Formula & Symmetry & Case & Functional & Remark & Result & experimental value \\
\hline
Mg2ZnO3 & P-3m1, No. 164 & - & DFT (r2SCAN) & - & static dielectric constant ε0 9.1 & - \\
MnFe4Co3 & Pm & - & DFT (PBEsol) & - & lattice parameter along the a axis 4.861 Å; unit cell dimension b 3.974 Å; unit-cell edge length c 4.872 Å; crystallographic density Dx 8.520 g/cm³; nearest-neighbor distance averaged over all atoms 2.424 Å; lattice angle β of the conventional cell 109.5 deg & - \\
TaSbO5 & I4mm, No. 107 & - & MACE-MPA-0 (machine-learned potential) & - & volume 19.0 Å^3/atom & - \\
CdZnSe2 & R3m & - & DFT (LDA) & - & calculated minimum direct band gap 0.593 eV & CdZnSe2 (alloy, F-43m): band gap 2.1 eV (experimental value quoted from Adachi's 2009 compilation) \\
VPb3 & Pm-3n & - & r2SCAN+rVV10 & - & volume 26.5 Å^3/atom & - \\
Sr2TiTaO6 & P4/mmm, No. 123 & - & DFT (PBEsol) & - & crystallographic density Dx 6.646 g/cm³; nearest-neighbor distance averaged over all atoms 2.126 Å; lattice parameter along the a axis 3.967 Å; unit-cell edge length c 7.938 Å; average of the 12 shortest interatomic distances from the Sr site 2.809 Å & - \\
Ti2VS2Se4 & P3m1, No. 156 & - & PBE+D3(BJ) & - & enthalpy of formation -1.07 eV per atom & - \\
AlBNP & P-6m2, No. 187 & - & B3LYP & - & calculated minimum direct band gap 1.299 eV & - \\
hafnium nitride & P63/mmc, No. 194 & +1.2% uniaxial deformation along [0001] & DFT (PBE) & - & electronic density of states near the Fermi level (within about 0.2 eV) 0.272 states/eV per atom; strain energy 2.734 meV atom⁻¹; uniaxial normal stress (compression negative) 6.082 GPa & - \\
ordered W0.25Mo0.75S1.5Se0.5 & P3m1, No. 156 & - & PBE0 & - & calculated minimum direct band gap 2.279 eV & - \\
ordered Mg0.5Zn3.5CoO5 & P3m1, No. 156 & - & PBE+U & - & volume 12.4 Å^3/atom & - \\
CaTiO2Te & P4/mmm & - & MS2 & - & calculated minimum direct band gap 1.067 eV & - \\
ordered BaTi0.5Zr0.5O3 & P4mm, No. 99 & - & DFT (PBEsol) & - & volume 13.8 Å^3/atom & - \\
Sr2ScTaO6 & P4/mmm, No. 123 & - & DFT (r2SCAN) & doubtful & electron effective mass m* 0.46 m_0 & - \\
Cd6S3Se2Te & Cm & -1.5% uniaxial strain along [001] & DFT (PBEsol) & - & volume 27.3 Å^3/atom & - \\
In3Ag5O4 & C2/m & - & SevenNet-0 (machine-learned potential) & - & volume 19.6 Å^3/atom & - \\
CaPbRu2O6 & P4/mmm, No. 123 & - & DFT (PBE) & - & volume 12.4 Å^3/atom & - \\
WO3 & Pm-3m & - & DFT (LDA) & doubtful & volume 13.3 Å^3/atom & WO3 (P21/c): volume 13.22 Å³/atom (diffraction) \\
Ga2Al2B3As7 & I-4m2 & +1.2% uniaxial strain along [100] & DFT (PBEsol) & - & volume 18.7 Å^3/atom & - \\
manganese & I-43m, No. 217 & - & DFT (LDA) & - & electronic density of states near the Fermi level (within about 0.4 eV) 1.354 states/eV per atom; electron spin polarization in an energy window around EF 4.35 %; largest local magnetic moment (spin contribution) 2.751 μB & ordered moment 0.2 μB (for Mn) \\
Na3Au & Fm-3m, No. 225 & - & DFT (PBEsol) & - & crystallographic density Dx 4.679 g/cm³; nearest-neighbor distance averaged over all atoms 3.129 Å; lattice parameter along the a axis 7.227 Å; average of the 8 shortest interatomic distances from the Au site 3.129 Å & - \\
wurtzite CdTe & P63mc & - & GW (G0W0 from PBE) & - & calculated minimum direct band gap 1.512 eV & CdTe (wurtzite, P63mc): band gap 1.53 eV (nanostructure, micro-photoluminescence) \\
ordered In0.2Ga0.8Sb & R3m, No. 160 & -1.5% uniaxial deformation along [0001] & DFT (LDA) & - & calculated E_gap 0.00 eV & - \\
AlB3N4 & R3m & at 1.5 GPa & GFN1-xTB (tight binding) & - & calculated minimum direct band gap 1.289 eV & - \\
Mo2Se3Te & P3m1 & -0.5% uniaxial strain along [11-20] & PBE+D3(BJ) & - & lattice parameter along the a axis 3.330 Å; unit-cell edge length c 12.97 Å; crystallographic density Dx 7.439 g/cm³; nearest-neighbor distance averaged over all atoms 2.560 Å; d_min(Se–first shell) 2.525 Å; maximum first-shell Se–neighbour separation r_max 2.541 Å & - \\
MnFeAs2O6 & Cm, No. 8 & +0.5% isotropic strain within the (001) plane & DFT (PBE) & - & volume 13.4 Å^3/atom & - \\
molybdenum phosphide & P63/mmc, No. 194 & - & DFT (LDA) & - & electronic density of states near the Fermi level (within about 0.2 eV) 0.440 states/eV per atom & - \\
4H-Ba0.5Sr0.5MnO3 & - & +2% isotropic strain within the (0001) plane & CHGNet 0.3.0 (machine-learned potential) & not the ground state & volume 13.3 Å^3/atom & - \\
Co4NiAl5 & P4/m & -3.6% biaxial strain in the (001) plane & DFT (PBEsol) & - & volume 11.2 Å^3/atom & - \\
SnGe2Si3N8 & Pm & -2% uniaxial strain along [001] & DFT (PBE) & - & lattice parameter along the a axis 7.937 Å; unit cell dimension b 3.073 Å; unit-cell edge length c 7.908 Å; crystallographic density Dx 4.509 g/cm³; nearest-neighbor distance averaged over all atoms 1.781 Å; d_min(Ge–first shell) 1.820 Å & - \\
Na3GdBr6 & R3, No. 146 & -0.75% uniaxial deformation along [0001] & DFT (PBE) & - & magnetic moment 0.70 μ_B/atom & - \\
SnSi11 & R3, No. 146 & - & GFN1-xTB (tight binding) & - & bulk modulus 83 GPa & - \\